Calculations on Ba3TaTi2O9 (P4/mmm, No. 123) ((001) biaxial strain, ε∥ = +2%, ε⊥ = 0) with r2SCAN yield a theoretical band gap of 0.00 eV.

With PET-MAD-S 1.6 (machine-learned potential), we obtain for SrCa2F6 (I4/mmm) (-2% biaxial strain in the (001) plane) a volume of 14.0 Å³ per atom.

Calculations on NbSiC2 (P3m1) with PET-OMat-S (machine-learned potential) yield an elastic constant C44 of 41.50 GPa.

With PET-OMat-S (machine-learned potential), we obtain for Ti2Ni2AlSb (R3m, No. 160) (biaxial ε∥ = -1.6%, (0001) plane) a volume of 16.2 Å³ per atom.

With PET-OMat-S+D3(BJ) (machine-learned potential), we obtain for RbCaBr2I (Pmma, No. 51) ([001] axis strained uniaxially by +2.4%) an energy relative to the unstrained cell of 1.601 meV/atom and a uniaxial stress, positive in tension of 0.549 GPa.

Calculations on LaPdFeGe2 (F222, No. 22) (biaxial ε∥ = -1.6%, (001) plane) with r2SCAN yield a density of states within about 0.4 eV of the Fermi level of 0.556 states/eV per atom and a largest spin moment on one atom of 2.791 μB.

Calculations on HfSnS4 (P-3m1, No. 164) (external pressure of 2 GPa) with PBE+D3(BJ) yield a volume of 20.9 Å³ per atom.

Calculations on Si5GeN8 (Pm) (+1.5% uniaxial strain along [100]) with GFN1-xTB (tight binding) yield a theoretical band gap of 4.90 eV.

Calculations on ZrSnS3Se (P3m1) (+1.5% biaxial strain in the (0001) plane, other dimensions held) with r2SCAN+D3(BJ) yield a hole mass (harmonic mean over directions) of 0.357 m_e, an energy relative to the unstrained cell of 5.074 meV/atom and a mean in-plane stress, positive in tension of 2.288 GPa.

With HSE06, we obtain for CdMgHg2STe3 (Pm, No. 6) a theoretical band gap of 0.74 eV.

With PBE, we obtain for a sheet of MoO2 (+1% biaxial strain in its plane) an electron affinity of 5.83 eV.

Calculations on Ag2ZnSnS4 (I-42m) (+0.75% biaxial strain in the (110) plane) with optB88-vdW yield a volume of 24.1 Å³ per atom.

Calculations on TaNbS3Se (P3m1, No. 156) with rev-vdW-DF2 yield a formation energy of -1.11 eV per atom.

With PBEsol, we obtain for LiNbO3 (R3c, No. 161) (external pressure of 12 GPa) a theoretical band gap of 3.61 eV. In the lab, LiNbO3 (R3c) at ambient pressure shows an optical gap of 3.78 eV.

With PBEsol, we obtain for CdHgSSe (P3m1) (remark: doubtful) a shear modulus (Hill average) of 14.64 GPa, a Young's modulus (Hill average) of 40.32 GPa, an elastic constant C11 of 75.57 GPa, an elastic constant C12 of 48.03 GPa, an elastic constant C13 of 39.48 GPa and an elastic constant C33 of 87.66 GPa.

Calculations on Fe (I4/mmm, No. 139) (+1.6% [100] uniaxial strain, lateral dimensions fixed) with LDA yield a magnetic moment of 0.00 μB per atom. When Fe (bct, I4/mmm) is measured, the saturation moment per atom is 2.2 μB (40 K, 0.8 nm film on MgO(001), Au capped, polarised neutron reflection).

Calculations on HfZrSi2 (P4/mmm, No. 123) with PET-MAD-S 1.6 (machine-learned potential) yield a bulk modulus of 124 GPa.

With vdW-DF2, we obtain for Hf2SnO6 (P-3m1, No. 164) a theoretical band gap of 2.56 eV.

Calculations on Sc2YGaAs4 (Pmmm, No. 47) (external pressure of 5 GPa) with PBE yield a density of states within about 0.2 eV of the Fermi level of 0.203 states/eV per atom.

Calculations on NiSi2 (I4/mmm, No. 139) with PW91 yield a density of states at the Fermi level of 0.567 states/eV per atom and a mean Fermi velocity of 6.259 10⁵ m/s.

Calculations on Cu2NiSn (Cmcm, No. 63) ((001) biaxial strain, ε∥ = +1%, ε⊥ = 0) with LDA yield a theoretical band gap of 0.00 eV.

Calculations on Hf3NbO8 (Pmm2) with MACE-MPA-0 (machine-learned potential) yield a lowest optical phonon at the zone centre (negative if imaginary) of 58.22 cm⁻¹.

With LDA, we obtain for a sheet of Pb2SeS an electron affinity of 3.34 eV.

With r2SCAN, we obtain for a two-dimensional crystal of ZrBr2 a mean distance to the nearest neighbour of 2.763 Å, a height between the outermost atoms of 4.098 Å, a lattice constant a of 3.489 Å, a lattice constant b of 6.485 Å and a mean distance from the Br site to its 3 nearest neighbours of 2.793 Å.

With PBEsol, we obtain for InSc2BN4 (Cm, No. 8) ((010) biaxial strain, ε∥ = +1.5%, ε⊥ = 0) (remark: without LO-TO splitting) a highest zone-center phonon of 1023 cm⁻¹.

Calculations on TaZrN2 (P3m1, No. 156) (external pressure of 1.5 GPa) with optB88-vdW yield a volume of 14.1 Å³ per atom.

With MS2, we obtain for 2H-PbI2 (P-3m1) (-2.4% biaxial strain in the (0001) plane) a hole mass (harmonic mean over directions) of 0.629 m_e.

With PBEsol, we obtain for FeSi-type RuSi (P213) (at 3 GPa) a theoretical band gap of 0.23 eV. Experiment gives RuSi (P213) at ambient pressure a band gap of 0.31 eV (activated resistivity).

Calculations on GaAl3N4 (Pm) (-1% biaxial strain in the (010) plane) with PBEsol yield a static dielectric constant of 9.0.

With LDA, we obtain for Ru2CoNi (P-6m2, No. 187) (cell parameters taken from Ru2PtNi) a density of states within about 0.2 eV of the Fermi level of 1.232 states/eV per atom, a spin polarisation near the Fermi level of 10.31 % and a largest spin moment on one atom of 1.018 μB.

Calculations on MnZn4S5 (P3m1) (P3m1 order with 10% unlike pairs) with PBE yield a largest spin moment on one atom of 4.232 μB and an energy relative to the P3m1 order with 20% unlike pairs of 3.024 meV/atom.

Calculations on Sr2Hg4CdAl (R-3m, No. 166) (cell parameters taken from Sr2Hg4CdIn) with PBEsol yield a mean distance to the nearest neighbour of 3.194 Å and a mean distance from the Al site to its 14 nearest neighbours of 3.412 Å.